DFT results

## CoNi3Si4 in Pmc21
WC results
calculated bandgap energy: 0.00 eV

## CsCl-type ruthenium aluminide, +4.5% shear strain between [001] and [110]
hybrid DFT (HSE06) results
calculated bandgap energy: 0.00 eV
observed: unstrained RuAl (Pm-3m): band gap = 0 eV (metallic, no gap)

## MgY2SiN4 in I-42m
DSH results
calculated bandgap energy: 2.68 eV

## MgAg₂SiTeSe₃ in Cm, no. 8
PBEsol0 results
calculated bandgap energy: 2.11 eV